First-principles data

According to HSE06 hybrid DFT, CoCl3 [P-31m] has a calculated band gap of 3.07 eV. According to BLYP, NiPd2In3 [P3m1] has a calculated band gap of 0.00 eV. According to evGW0@PBEsol, InGaTeS [R3m] (Cm order with 100% unlike pairs) has a calculated band gap of 1.17 eV. At the HSE06 hybrid DFT level, NbSn2 [Fddd] shows a calculated band gap of 0.00 eV. When NbSn2 (Fddd) is measured, the band gap is 0 eV (a metal, no gap).